{"formula": "trigonal Cd2AsCl", "sg": "#156", "xc": "DFT-PBE", "remark": "without LO-TO splitting", "highest optical phonon frequency at Γ [cm^-1]": 196}
{"formula": "tetragonal ZrO2", "sg": "#137", "case": "(001) in-plane biaxial strain of +2.4%, no out-of-plane cell relaxation", "xc": "rigid-ion Morse (force field)", "remark": "doubtful; without LO-TO splitting", "highest optical phonon frequency at Γ [cm^-1]": 705, "experiment": "unstrained ZrO2 (tetragonal, P42/nmc): highest zone-centre phonon = 648 cm⁻¹ (powder, Raman spectroscopy)"}
{"formula": "Ta2Nb2CrN5", "sg": "C2/m", "xc": "SevenNet-l3i5 (machine-learned potential)", "remark": "without LO-TO splitting", "highest optical phonon frequency at Γ [cm^-1]": 522}
{"formula": "ZrSe2", "case": "sheet", "xc": "optB88-vdW", "remark": "without LO-TO splitting", "highest optical phonon frequency at Γ [cm^-1]": 249}
{"formula": "trigonal ordered Sc0.5Al0.5BN2", "sg": "#156", "case": "at the lattice parameters of GaAlB2N4", "xc": "DFT-PBEsol", "remark": "without LO-TO splitting", "highest optical phonon frequency at Γ [cm^-1]": 1222}
{"formula": "trigonal ordered HgS0.5Se0.5", "sg": "#156", "case": "(0001) in-plane biaxial strain of -3.6%, no out-of-plane cell relaxation", "xc": "PET-MAD-S 1.6 (machine-learned potential)", "remark": "without LO-TO splitting", "highest optical phonon frequency at Γ [cm^-1]": 275}
{"formula": "rhombohedral perovskite LaGaO3", "case": "under biaxial strain of +1.2% in the (0001) plane", "xc": "PET-OMAD-S+D3(BJ) (machine-learned potential)", "remark": "without LO-TO splitting", "highest optical phonon frequency at Γ [cm^-1]": 664}
{"formula": "ordered WSe0.5Te1.5", "case": "two-dimensional structure, ΔL/L0 = +3% along the in-plane direction orthogonal to a shortest lattice vector, other dimensions clamped", "xc": "Stillinger-Weber (force field)", "remark": "without LO-TO splitting", "highest optical phonon frequency at Γ [cm^-1]": 322}
{"formula": "Fe2Co3Ni", "sg": "Cm", "xc": "EAM (force field)", "remark": "without LO-TO splitting", "highest optical phonon frequency at Γ [cm^-1]": 320}
{"formula": "tetragonal VZn2Al", "sg": "#123", "case": "under biaxial strain of -1% in the (100) plane", "xc": "PET-MAD-S 1.6 (machine-learned potential)", "remark": "without LO-TO splitting", "highest optical phonon frequency at Γ [cm^-1]": 354}
{"formula": "monoclinic Si2GeO6", "sg": "#5", "case": "under biaxial strain of +1.6% in the (010) plane", "xc": "rigid-ion Morse (force field)", "remark": "without LO-TO splitting", "highest optical phonon frequency at Γ [cm^-1]": 1051}
{"formula": "orthorhombic LaSi", "sg": "#63", "case": "at the lattice parameters of YbSi", "xc": "DFT-r2SCAN", "remark": "without LO-TO splitting", "highest optical phonon frequency at Γ [cm^-1]": 402}
{"formula": "hexagonal BiTeCl", "sg": "#186", "case": "+1.5% [0001] uniaxial strain", "xc": "rVV10", "remark": "without LO-TO splitting", "highest optical phonon frequency at Γ [cm^-1]": 186}
{"formula": "zinc-blende CdTe", "case": "-4.5% [111] uniaxial strain", "xc": "r2SCAN+rVV10", "remark": "without LO-TO splitting", "highest optical phonon frequency at Γ [cm^-1]": 145, "experiment": "unstrained CdTe (F-43m): highest zone-centre phonon = 141 cm⁻¹ (Raman scattering)"}
{"formula": "rhombohedral ordered GaP0.6As0.4", "sg": "#160", "xc": "SevenNet-l3i5 (machine-learned potential)", "remark": "without LO-TO splitting", "highest optical phonon frequency at Γ [cm^-1]": 341}
{"formula": "Al5InP6", "sg": "P31m", "xc": "DFT-r2SCAN", "remark": "without LO-TO splitting", "highest optical phonon frequency at Γ [cm^-1]": 449}
{"formula": "orthorhombic ordered Ba0.5Sr0.5Hf0.5Ti0.5O3", "sg": "#25", "case": "under biaxial strain of -4.5% in the (001) plane", "xc": "DFT (LDA)", "remark": "without LO-TO splitting", "highest optical phonon frequency at Γ [cm^-1]": 930}
{"formula": "TaSi", "sg": "P63/mmc", "xc": "DFT (LDA)", "remark": "without LO-TO splitting", "highest optical phonon frequency at Γ [cm^-1]": 471}
{"formula": "hexagonal Ba2H3NO6", "sg": "#189", "case": "-1% [0001] uniaxial strain", "xc": "DFT-PBEsol", "remark": "without LO-TO splitting", "highest optical phonon frequency at Γ [cm^-1]": 3666}
{"formula": "rhombohedral ordered Cd0.5Hg0.5S0.5Se0.5", "sg": "#160", "case": "(0001) in-plane biaxial strain of -3%, no out-of-plane cell relaxation", "xc": "DFT-PBEsol", "remark": "without LO-TO splitting", "highest optical phonon frequency at Γ [cm^-1]": 283}
{"formula": "cubic ordered Al0.25Ga0.75P", "sg": "#215", "xc": "PET-OMAD-S (machine-learned potential)", "remark": "without LO-TO splitting", "highest optical phonon frequency at Γ [cm^-1]": 420}
{"formula": "cubic RuGe", "sg": "#221", "xc": "DFT-PBEsol", "remark": "without LO-TO splitting", "highest optical phonon frequency at Γ [cm^-1]": 165}
{"formula": "hexagonal AgBPb", "sg": "#194", "xc": "PET-OMAD-S (machine-learned potential)", "remark": "without LO-TO splitting", "highest optical phonon frequency at Γ [cm^-1]": 493}
{"formula": "Cu6S4SeTe", "sg": "P3m1", "xc": "MACE-MPA-0 (machine-learned potential)", "remark": "without LO-TO splitting", "highest optical phonon frequency at Γ [cm^-1]": 304}